DFT results

- skutterudite RhAs3: HSE06 hybrid DFT theoretical band gap E_g 0.1 eV
- NaLuMg(CN2)F4 (space group Pnma): HSE06 hybrid DFT theoretical band gap E_g 5.2 eV
- ZrGa2ZnN4 (space group R3m): HSE06 hybrid DFT theoretical band gap E_g 2.8 eV
- Li2Ge3ON4 (space group Cm): HSE06 hybrid DFT theoretical band gap E_g 3.1 eV
- ordered Cs0.25Rb0.75TaO3 (space group R3m): HSE06 hybrid DFT theoretical band gap E_g 4.1 eV
- InTeCl (space group Pnnm): HSE06+D3 theoretical band gap E_g 2.6 eV
- TlBa2NbO6 (space group Fm-3m): DD-r²SCANH with spin-orbit coupling theoretical band gap E_g 4.3 eV
- Rb5NO6H4 (space group P1): HSE06+D3 theoretical band gap E_g 4.2 eV
- Sc6PtCl10 (space group C2/m): HSE06 hybrid DFT theoretical band gap E_g 0.0 eV
- GaSi3P (space group Pmn21): G0W0 with spin-orbit coupling theoretical band gap E_g 1.6 eV
- BaSi2B2O8 (space group P-3): HSE06 hybrid DFT theoretical band gap E_g 7.1 eV
- NbSe2Br2 (space group C2/m): HSE06 hybrid DFT theoretical band gap E_g 1.5 eV
- Ti2BaO5 (space group C2/m): HSE06 hybrid DFT theoretical band gap E_g 3.4 eV [expt.: Ti2BaO5 (C2): optical gap 3.4 eV (roughly, at an unstated temperature, from the optical absorption edge, on a single crystal)]
- Zn2NF (space group Pna21): HSE06 hybrid DFT theoretical band gap E_g 2.4 eV [expt.: Zn2NF (phase not stated): band gap 2.8 eV]
- Cu2SO4 (space group Fddd): r²SCAN+D4 theoretical band gap E_g 1.6 eV
- Rb3LuF6 (space group C2/c): r2SCAN meta-GGA theoretical band gap E_g 6.0 eV
- Pd3Nb2Se8 (space group Pbam): r2SCAN meta-GGA theoretical band gap E_g 0.7 eV
- ordered Cs2Te0.5S2.5 (space group Pmc21): HSE06 hybrid DFT theoretical band gap E_g 2.1 eV
- AgMoO6As (space group Pbca): HSE06 hybrid DFT theoretical band gap E_g 2.9 eV
- NbNBr2 (space group P21/m): HSE06 hybrid DFT theoretical band gap E_g 2.3 eV
- ThOCl2 (space group P21/m): DD-r²SCANH with spin-orbit coupling theoretical band gap E_g 6.7 eV
- alpha-AlCuCl4: HSE06 hybrid DFT theoretical band gap E_g 4.5 eV [expt.: optical gap 4.3 eV (powder, diffuse reflectance edge)]
- GaNaI3Br (space group P21/c): r²SCAN+rVV10 theoretical band gap E_g 3.1 eV
- NbNaSeS (space group P3m1): HSE06 hybrid DFT theoretical band gap E_g 0.9 eV
- Pb3O5C (space group Pnma): HSE06 hybrid DFT theoretical band gap E_g 3.5 eV
- Ba3Sr2CaO6 (space group Pmm2): DD-r²SCANH with spin-orbit coupling theoretical band gap E_g 4.5 eV
- RbPS3 (space group R3m): HSE06 hybrid DFT theoretical band gap E_g 2.3 eV
- In2BaBr4 (space group Pmmn): HSE06 hybrid DFT theoretical band gap E_g 2.0 eV
- Ag2Te (space group C2/c), NSP calculation: HSE06 hybrid DFT theoretical band gap E_g 1.4 eV [expt.: Ag2Te (P21/c): band gap 0.06 eV (bulk)]
- WSc2O6 (space group P321): DD-r²SCANH with spin-orbit coupling theoretical band gap E_g 5.1 eV
- TaSnCuS5 (space group P21/m): r2SCAN meta-GGA theoretical band gap E_g 0.5 eV
- Li3N (space group P6/mmm): r2SCAN meta-GGA theoretical band gap E_g 1.5 eV [expt.: band gap 2.2 eV (300 K)]